Q: What does LDA give for monoclinic Pb5CdSn2S8 [#8] (remark: doubtful)?
A: The electron effective mass is 0.19 electron masses.

Q: What does LDA give for tetragonal CrPt6As [#123]?
A: The volume is 14.6 Å³ per atom.

As measured, Mn3Pt (Pm-3m) has a volume of 14.08 Å³/atom (diffraction).
Q: What does LDA give for Mn3Pt [Pm-3n] (spins 120° order) (remark: doubtful)?
A: The volume is 11.6 Å³ per atom.

Task: estimate the PBEsol result for rhombohedral ScCuOTe [#166].
Answer: density of states within about 0.2 eV of the Fermi level 0.164 states/eV per atom